Compound; Space group; Theory; Volume [Å³/atom]; measured
CsAg3F9; P6/mmm; r2SCAN; 17; -
ZrSnGe; No. 129; r2SCAN; 21; -
WCo; No. 123; r2SCAN; 13; -
VWFe6; No. 38; OFR2; 11; -
Au2RuMoO6; No. 143; r2SCAN; 14; -
P2O5; No. 62; r2SCAN+rVV10; 12; P2O5 (R3c): volume 14.59 Å³/atom (diffraction)
RhSCl; No. 156; r2SCAN; 20; -
Na4Mg4Pb3; Immm; r2SCAN; 25; -